First-principles data

1. La₃Pt₄Al₇ [C2/m]: r2SCAN theoretical band gap 0.00 eV
2. LaPuO₂Te [I4mm]: r2SCAN theoretical band gap 0.45 eV
3. Rb₃WI₂F₆ [C2/m]: HSE06 theoretical band gap 2.18 eV
4. FrGdCdTe₃ [Cmcm]: HSE06 theoretical band gap 2.26 eV
5. C8H12N2O6 [P21]: HSE06 theoretical band gap 5.90 eV
6. BaCeBeSe₄ [P2₁/m]: HSE06 theoretical band gap 0.00 eV
7. AgRuO₄F [C2/m]: HSE06 theoretical band gap 0.54 eV
8. WSb2O6 [Aea2]: HSE06 theoretical band gap 2.68 eV [measured: WSb2O6 (P-1): band gap 2.38 eV (nanostructure, UV-vis absorption edge of a suspension)]
9. PdSeO₃ [C2/m]: HSE06 theoretical band gap 2.19 eV [measured: PdSeO3 (P21/m): optical gap 2.71 eV (nanostructure, 2 layers, UV-vis absorption)]
10. C₇H₁₂N₂O₆ [P2₁]: HSE06 theoretical band gap 3.89 eV
11. PbCo(SeO3)2 [Pna21]: HSE06 theoretical band gap 4.03 eV
12. Na₂PbZnF₈ [Cmmm]: HSE06 theoretical band gap 4.21 eV
13. B-type Sm₂O₃: HSE06 (remark: 4f levels left out) theoretical band gap 5.26 eV [measured: Sm2O3 (B-form, C2/m): optical gap 5.04 eV (film, 298 K, UV absorption edge)]
14. H5IO6 [P21/c]: HSE06 theoretical band gap 4.68 eV
15. MnFeTe₄ [P2/m]: HSE06 theoretical band gap 0.00 eV
16. Mg₂NiO₄ [Imma]: HSE06 theoretical band gap 2.08 eV
17. HoPtAs [P6₃/mmc]: HSE06 (remark: 4f levels left out) theoretical band gap 0.00 eV
18. Tb₄OsBr₄ [C2/c]: HSE06 (remark: 4f levels left out) theoretical band gap 1.22 eV
19. BaZnO2 [Pna21]: r2SCAN theoretical band gap 2.72 eV
20. NaMgUCl₆ [P3̄1c]: HSE06 theoretical band gap 3.27 eV
21. Sc₂GaAl₃ [Pmm2]: r2SCAN theoretical band gap 0.00 eV
22. Ti5GeSb3 [P63/mcm]: r2SCAN theoretical band gap 0.00 eV
23. CsNd₂Ag₃Te₅ [Cmcm]: r2SCAN+rVV10 (remark: 4f levels left out) theoretical band gap 1.18 eV
24. huntite-type GdFe₃(BO₃)₄: HSE06 theoretical band gap 3.76 eV